Computed values

Ru3YSi2 (P6/mmm, hexagonal) was studied in PW91, where its D(E) averaged from about 0.2 eV below to about 0.2 eV above EF equals 0.916 states/eV per atom.

Within PBE+D3(BJ), Ga4Sb3As (P-43m, cubic) (-1% [001] uniaxial strain) is found to have a D(E) averaged from about 0.2 eV below to about 0.2 eV above EF of 0.020 states/eV per atom.

Within DFT-PBEsol, nickeline (NiAs) (at 5 gigapascals) is found to have a D(E) averaged from about 0.2 eV below to about 0.2 eV above EF of 0.518 states/eV per atom, a ⟨vF⟩ of 5.993 10⁵ m/s and a Tm of 1249 K. As measured, NiAs (P63/mmc) at ambient pressure has a melting point of 1241 K.

Within AM05, BiZnCu6 (Pmm2, orthorhombic) is found to have a D(E) averaged from about 0.2 eV below to about 0.2 eV above EF of 0.271 states/eV per atom.

Within DFT-PBEsol, Cu2LiCsCl6 (I-4m2, tetragonal) (at 1.5 gigapascals) is found to have a D(E) averaged from about 0.2 eV below to about 0.2 eV above EF of 0.198 states/eV per atom.

SiPb (P6_3mc, hexagonal) (with the lattice vectors of SiIn) was studied in RPBE, where its D(E) averaged from about 0.2 eV below to about 0.2 eV above EF equals 0.275 states/eV per atom and its ⟨vF⟩ equals 4.844 10⁵ m/s.

Within rev-vdW-DF2, MoTaS2Te2 (P-6m2, hexagonal) (+1.6% [0001] uniaxial strain) is found to have a D(E) averaged from about 0.2 eV below to about 0.2 eV above EF of 0.708 states/eV per atom, an elastic strain energy of 0.577 meV per atom and a σ_uniaxial (tensile > 0) of 0.686 GPa.

Within DFT (LDA), Ge2InGaTe5 (P3m1) (-2% biaxial strain in the (0001) plane) (remark: doubtful: the k-mesh, or the interpolation on it, may be too coarse) is found to have a D(E) averaged from about 0.2 eV below to about 0.2 eV above EF of 0.412 states/eV per atom.

Within PBEsol+SOC, a sheet of ReTiS2Se2 is found to have a D(E) averaged from about 0.2 eV below to about 0.2 eV above EF of 0.339 states/eV per atom.

V2ZrNbSi4 (Pmm2, orthorhombic) (at 8 gigapascals) was studied in DFT-r2SCAN, where its D(E) averaged from about 0.2 eV below to about 0.2 eV above EF equals 0.603 states/eV per atom.

NbSi4C5 (I-4m2, tetragonal) (+0.5% [001] uniaxial strain) was studied in BLYP, where its D(E) averaged from about 0.2 eV below to about 0.2 eV above EF equals 0.347 states/eV per atom.

Within DFT-PBEsol, WCrN2 (Pmm2, orthorhombic) is found to have a D(E) averaged from about 0.2 eV below to about 0.2 eV above EF of 0.611 states/eV per atom and a ⟨vF⟩ of 3.429 10⁵ m/s.

Sn2NaAs2 (R-3m, rhombohedral) (at 1 gigapascals) was studied in DFT-PBEsol, where its D(E) averaged from about 0.2 eV below to about 0.2 eV above EF equals 0.317 states/eV per atom.

L11 PtCu (R-3m) (+2% uniaxial strain along [0001]) was studied in LDA (VWN), where its D(E) averaged from about 0.2 eV below to about 0.2 eV above EF equals 0.432 states/eV per atom and its ⟨vF⟩ equals 7.494 10⁵ m/s.

Within DFT-r2SCAN, SrInVO4 (I4mm) (on the lattice of SrInCrO4) is found to have a D(E) averaged from about 0.2 eV below to about 0.2 eV above EF of 0.355 states/eV per atom.

In3Ga2Sb5 (R3m) (+1.5% biaxial strain in the (0001) plane) was studied in DFT (LDA) (remark: doubtful), where its D(E) averaged from about 0.2 eV below to about 0.2 eV above EF equals 0.037 states/eV per atom.

MoCrN2 (P-3m1, trigonal) (+2.25% [1-100] uniaxial strain) was studied in DFT-PBE, where its D(E) averaged from about 0.2 eV below to about 0.2 eV above EF equals 0.670 states/eV per atom and its ⟨vF⟩ equals 4.356 10⁵ m/s.

Within DFT-r2SCAN, InGaSb2 (C2/m, monoclinic) is found to have a D(E) averaged from about 0.2 eV below to about 0.2 eV above EF of 0.363 states/eV per atom and a ⟨vF⟩ of 10.61 10⁵ m/s.

Within r2SCAN+SOC, CdNa2Ge (F-43m, cubic) is found to have a D(E) averaged from about 0.2 eV below to about 0.2 eV above EF of 0.040 states/eV per atom, an isotropic shear modulus μ (Hill approximation) of 19.62 GPa, a polycrystalline Young's modulus (Hill) of 49.72 GPa, a single-crystal elastic constant C11 of 55.57 GPa, a single-crystal elastic constant C12 of 25.58 GPa and a single-crystal elastic constant C44 of 23.49 GPa.

Within DFT-PBE, MnVB4 (Pmmm, orthorhombic) (+1.2% isotropic strain within the (100) plane) is found to have a D(E) averaged from about 0.2 eV below to about 0.2 eV above EF of 0.438 states/eV per atom, an electron spin polarization in an energy window around EF of 10.51 %, a maximum local spin moment of 1.748 μ_B, an elastic strain energy of 3.938 meV per atom and an average of the two in-plane principal stresses (tension taken as positive) of 6.920 GPa.

Within DFT (LDA), Pb5C3Ge2 (P3m1, trigonal) is found to have a D(E) averaged from about 0.2 eV below to about 0.2 eV above EF of 0.212 states/eV per atom.

Zn2FeW (P4/mmm, tetragonal) (with the lattice vectors of CrFeZn2) was studied in PW91, where its D(E) averaged from about 0.2 eV below to about 0.2 eV above EF equals 0.769 states/eV per atom, its ⟨vF⟩ equals 3.569 10⁵ m/s, its electron spin polarization in an energy window around EF equals -27.92 % and its maximum local spin moment equals 2.007 μ_B.

Al3CuAg (Cm, monoclinic) was studied in DFT-r2SCAN, where its D(E) averaged from about 0.2 eV below to about 0.2 eV above EF equals 0.294 states/eV per atom.

Within DFT-PBEsol, NiMnInAl (P4/mmm, tetragonal) (ε_biax = +3% in the (001) plane, all other strains zero) is found to have a D(E) averaged from about 0.2 eV below to about 0.2 eV above EF of 0.580 states/eV per atom, an electron spin polarization in an energy window around EF of -1.38 %, a maximum local spin moment of 2.780 μ_B, an elastic strain energy of 18.46 meV per atom and an average of the two in-plane principal stresses (tension taken as positive) of 6.544 GPa.

Within SCAN, GaAgCaSb2 (P3m1, trigonal) is found to have a D(E) averaged from about 0.2 eV below to about 0.2 eV above EF of 0.276 states/eV per atom.

Within DFT-PBE, TiZrSiGe (Pmm2, orthorhombic) is found to have a D(E) averaged from about 0.2 eV below to about 0.2 eV above EF of 0.516 states/eV per atom.

Within WC, Heusler LiAg2In (Fm-3m) (+1% uniaxial strain along [111]) is found to have a D(E) averaged from about 0.2 eV below to about 0.2 eV above EF of 0.281 states/eV per atom and a ⟨vF⟩ of 12.32 10⁵ m/s.

Within DFT-PBE, Pb2SnCGe2 (P3m1, trigonal) is found to have a D(E) averaged from about 0.2 eV below to about 0.2 eV above EF of 0.403 states/eV per atom.

Within rev-vdW-DF2, YSbTe4 (P-6m2, hexagonal) (at 4.5 gigapascals) is found to have a D(E) averaged from about 0.2 eV below to about 0.2 eV above EF of 0.611 states/eV per atom.

Within vdW-DF-cx, LaNiAl2 (Cmmm) (-0.75% biaxial strain in the (001) plane) (remark: doubtful: the k-mesh, or the interpolation on it, may be too coarse) is found to have a D(E) averaged from about 0.2 eV below to about 0.2 eV above EF of 0.786 states/eV per atom.

Within DFT-PBE, Co3Pt2Ni3 (Pm) (+4.5% uniaxial strain along [010]) is found to have a D(E) averaged from about 0.2 eV below to about 0.2 eV above EF of 1.210 states/eV per atom, an electron spin polarization in an energy window around EF of -72.58 % and a maximum local spin moment of 1.896 μ_B.

Within LAK, TaTiSiGe (Pmmn, orthorhombic) (+2.4% isotropic strain within the (100) plane) is found to have a D(E) averaged from about 0.2 eV below to about 0.2 eV above EF of 0.401 states/eV per atom.